SrH4O2BrCl (space group Cm) by LDA -> calculated band gap 4.65 eV
SrNi2B2N (space group I4/mmm) by MS2 -> calculated band gap 0.00 eV
Hg4MgSe2Te3 (space group Imm2) by r2SCAN -> calculated band gap 0.00 eV
SrZrF6 (space group Cmme) by HSE06 -> calculated band gap 8.74 eV
BF2 (space group P2_1/c), pressurized to 2 GPa by TASK -> calculated band gap 6.63 eV
Ti2RuZn (space group P4/mmm), -2% uniaxial strain along [001] by HSE06 -> calculated band gap 0.00 eV
Sc2InGaN4 (space group P3m1), +1.6% axial strain along [0001] at fixed cross-section by DD-r²SCANH -> calculated band gap 2.56 eV
BaPt3P (space group P4mm) by r2SCAN -> calculated band gap 0.00 eV
SnS (space group P2_1/m) by r²SCAN+rVV10 -> calculated band gap 0.41 eV [measured: SnS (Pnma): band gap 1.09 eV (300 K, indirect)]
KRbNa2Se2 (space group P4mm) by HSE06 -> calculated band gap 2.94 eV
Na2KPS4 (space group I-42m), lattice fixed to that of Na2TlPS4 by r²SCAN+SOC -> calculated band gap 2.96 eV
In2GaTeSe2 (space group P3m1), +1.6% uniaxial strain along [11-20] by HISS -> calculated band gap 0.95 eV
CsInZrF6 (space group C2) by BEEF-vdW -> calculated band gap 4.06 eV
Rb2PdS2 (space group Immm) by PBE0 -> calculated band gap 2.99 eV
In3NPAs (space group P3m1) by HSEsol -> calculated band gap 0.00 eV
SrBaAsCl (space group R3m) by TASK -> calculated band gap 2.43 eV
K2AgSbO4 (space group I-4) by r²SCAN+D3(BJ) -> calculated band gap 1.20 eV
Cd2ZnSe3 (space group Cmc2_1), lattice fixed to that of Cd2ZnS3 by GW (G₀W₀@r²SCAN) -> calculated band gap 2.22 eV [measured: unstrained Cd2ZnSe3 (alloy, P63mc): band gap 1.99 eV (295 K, photoluminescence)]
HfSHBr (space group R3m) by r²SCAN+D3(BJ) -> calculated band gap 2.55 eV
SrMgZnAgSi2 (space group Cm) by HISS -> calculated band gap 0.00 eV
GaAl2As2Sb (space group I-4m2), +2.25% axial strain along [100] at fixed cross-section by DD-r²SCANH -> calculated band gap 1.46 eV
TaNiSi (space group F-43m), -2% (001) biaxial strain by HISS -> calculated band gap 0.00 eV
Hf3ZrN2S2 (space group P3m1) by HSE06 -> calculated band gap 0.00 eV
V3Co4Zn (space group R-3m), lattice fixed to that of Ti3Co4Zn by BEEF-vdW -> calculated band gap 0.00 eV
Ta5TiC3 (space group P3m1) by HSE06 -> calculated band gap 0.00 eV
BaHfSiO5 (space group C2/c) by HSE06 -> calculated band gap 5.98 eV
BaLuCu2Ge2 (space group P-3m1) by HSE12+SOC -> calculated band gap 0.00 eV
WSi2 (space group Fmmm) by HSE06 -> calculated band gap 0.00 eV [measured: WSi2 (hexagonal, P6222): band gap 0.4 eV (film, from temperature dependence of resistivity, resistivity versus temperature)]
ZrSe3 (space group P2_1/m), +1.5% (001) biaxial strain by LDA -> calculated band gap 0.45 eV [measured: ZrSe3 (P21/m): optical gap 1.1 eV (for indirect transitions, at room temperature, from a Tauc plot of absorption, on a single crystal)]
HfZr2Se3Te3 (space group P3m1), pressurized to 4.5 GPa by rVV10 -> calculated band gap 0.00 eV
Ru2Rh (space group C2/c), lattice fixed to that of Ru2Ni by HSE06 -> calculated band gap 0.00 eV
PdIn2SnBi (space group P3m1), on the lattice of CuIn2SnBi by HSE06 -> calculated band gap 0.00 eV